At the HSE12 level, rhombohedral HfPtSe6Sn [R3] shows a theoretical E_g (direct) of 2.232 eV.
According to PBEsol+DMFT, tetragonal CCaRu [P4/nmm] (external pressure of 3 GPa) has a theoretical band-gap energy of 0.00 eV.
At the r2SCAN50 level, rhombohedral Bi2O6SnZr [R3] (+3% shear, axes [0001] and [1-100]) shows a theoretical band-gap energy of 5.07 eV.
According to DFT (r2SCAN), orthorhombic Mg4Pt2SrY [Amm2] has a DOS within ~0.2 eV of E_F of 0.552 states/eV per atom.
At the DFT-PBEsol level, orthorhombic Ga4NP2Sb [Pmm2] shows a DOS within ~0.2 eV of E_F of 0.178 states/eV per atom.
At the r2SCAN+rVV10 level, Ni2CrS4 [I-42m] shows a density of 3.886 g cm⁻³, an average nearest-neighbour interatomic distance of 2.139 Å, a cell length a of 5.157 Å, a unit-cell parameter c of 9.566 Å and a ⟨d_NN⟩ (Ni site, 4-fold coordination) of 2.182 Å.
At the r2SCAN+D3(BJ) level, C22H12N2O2S [P-1] (at 4 GPa) shows a theoretical E_g (direct) of 0.671 eV.
According to AM05, orthorhombic BW (+1.6% uniaxial deformation along [010], cell otherwise fixed) has a DOS within ~0.2 eV of E_F of 0.416 states/eV per atom and a Fermi-surface average of v_F of 6.442 10⁵ m/s.
According to DFT-PBEsol, CV2 [P-3m1] (-1.2% uniaxial strain along [0001]) has a volume per atom of 10.5 Å³/atom. Experiment gives unstrained CV2 (Pbcn) a volume of 10.99 Å³/atom (diffraction).
According to DFT (r2SCAN), Y3GaSe2 [C2/m] has a DOS within ~0.4 eV of E_F of 0.362 states/eV per atom and an energy relative to the ordered Immm structure of 24.28 meV atom⁻¹.
According to DFT-PBEsol, MgIr2O6 [Cmmm] has a volume per atom of 10.6 Å³/atom.
According to GAM, orthorhombic In6Nb3Rh4Sc3 [Amm2] has a volume per atom of 19.5 Å³/atom.